{"formula": "Tl2Cu6SeS3", "sg": "Cm", "xc": "r2SCAN", "hole effective mass (harmonic mean over directions) [mₑ]": 0.568, "maximum phonon frequency at Γ (simulation cell) [cm⁻¹]": 335.6, "ΔH_mix relative to TlCu3Se2 (C2/m) and TlCu3S2 (C2/m) [meV/atom]": 3.285}
{"formula": "Ba2SrY4O9", "sg": "R3", "xc": "PBEsol", "low-frequency dielectric constant": 17.7}
{"formula": "Pd5Zn", "sg": "Cmmm", "xc": "r²SCAN+rVV10", "theoretical band gap [eV]": 0.00}
{"formula": "NiCuAl", "sg": "Amm2", "xc": "SevenNet-l3i5 (machine-learned potential)", "heat of formation [eV atom⁻¹]": -0.26}
{"formula": "GaAlInB2N5", "sg": "Cm", "case": "-1.6% biaxial strain in the (001) plane", "xc": "HSE06", "theoretical band gap [eV]": 3.21}
{"formula": "Ba2TaO4", "sg": "I4/mmm", "case": "P = 4 GPa", "xc": "r2SCAN", "relative volume change [%]": -2.891}
{"formula": "In6WO12", "sg": "R-3", "case": "-1.2% axial strain in the [0001] direction", "xc": "PBEsol", "mean atomic volume [Å3/atom]": 12.3, "observed": "unstrained In6WO12 (R-3): volume = 12.19 Å³/atom (diffraction)"}
{"formula": "Cd2ZnTe3", "sg": "P3m1", "case": "(0001)-plane biaxial strain: -0.5%", "xc": "HSE06", "remark": "without LO-TO splitting", "highest Γ-point phonon frequency [cm⁻¹]": 179}
{"formula": "Zr3InC", "sg": "Pm-3m", "xc": "HSE03", "Poisson's ratio from the Hill-averaged bulk and shear moduli": 0.254, "isotropic aggregate VP [km/s]": 6.017, "polycrystalline shear wave velocity [km/s]": 3.455, "Debye temperature ΘD from the average sound velocity [K]": 429.0}
{"formula": "CdZnAl3InO8", "sg": "Cm", "xc": "r2SCAN", "electron band mass [mₑ]": 0.30}
{"formula": "brannerite-type copper metavanadate", "sg": "C2/m", "xc": "r2SCAN", "remark": "doubtful: the cells may differ in a second way, such as a distortion that only some of them made, so their differences needn't come from the stated change", "lowest zone-center optical phonon frequency (negative if imaginary) [cm⁻¹]": 118.9}
{"formula": "MgCd2F6", "sg": "P-31m", "case": "in the MgZn2F6 lattice", "xc": "HSE06+BSE", "Eb (lowest direct exciton) [eV]": 1.315, "n(589 nm) with excitonic effects": 1.602}
{"formula": "BaBi2O6", "sg": "P-31m", "xc": "r2SCAN", "electron band mass [mₑ]": 0.46}
{"formula": "ordered Mo0.125W0.875", "sg": "P4/mmm", "xc": "HSE06", "remark": "doubtful: it includes the strain energy of another functional's geometry", "heat of formation [eV atom⁻¹]": 0.00}
{"formula": "Pt2CuLi", "sg": "Pmmm", "xc": "PBEsol", "intrinsic resistivity at 300 K [micro-ohm cm]": 11.5}
{"formula": "AgLi4NBr2", "sg": "R-3m", "xc": "r2SCAN", "remark": "without LO-TO splitting", "highest Γ-point phonon frequency [cm⁻¹]": 666}
{"formula": "NiCo2SiGe", "sg": "P-6m2", "case": "at 3 GPa", "xc": "PBEsol", "ρ0λ along c [10⁻¹⁶ Ω m²]": 15.67}
{"formula": "Ba3As2O8", "sg": "R-3m", "case": "in the Ba3Ta2O8 lattice", "xc": "r2SCAN", "remark": "without LO-TO splitting", "highest Γ-point phonon frequency [cm⁻¹]": 820}
{"formula": "CuBSSe", "sg": "Cc", "xc": "PBEsol", "remark": "doubtful", "low-frequency dielectric constant": 10.3}
{"formula": "SrCaLaTaO6", "sg": "Cm", "xc": "SevenNet-0 (machine-learned potential)", "arithmetic mean of the Voigt and Reuss shear moduli [GPa]": 43.84, "VRH Young's modulus [GPa]": 117.4, "Poisson's ratio from the Hill-averaged bulk and shear moduli": 0.339, "isotropic aggregate VP [km/s]": 5.471, "polycrystalline shear wave velocity [km/s]": 2.702, "Debye temperature ΘD from the average sound velocity [K]": 365.9}
{"formula": "PtGaSi", "sg": "F-43m", "xc": "HSE06", "remark": "doubtful: it includes the strain energy of another functional's geometry", "heat of formation [eV atom⁻¹]": -0.61}
{"formula": "RbZnP", "sg": "P4/nmm", "xc": "PBEsol", "bulk modulus K [GPa]": 25}
{"formula": "SbRh3", "sg": "Pm-3m", "case": "(001)-plane biaxial strain: -2.4%", "xc": "r2SCAN", "density [g/cm3]": 12.11, "nearest-neighbor distance averaged over all atoms [Å]": 2.709, "min. Sb–1NN distance [Å]": 2.709, "d_max from Sb to its first coordination shell [Å]": 2.777, "out-of-plane strain normal to (001) [%]": 2.385}
{"formula": "molybdenum dinitride", "sg": "P63/mmc", "case": "P = 7.5 GPa", "xc": "GLLB-SC", "theoretical band gap [eV]": 1.64}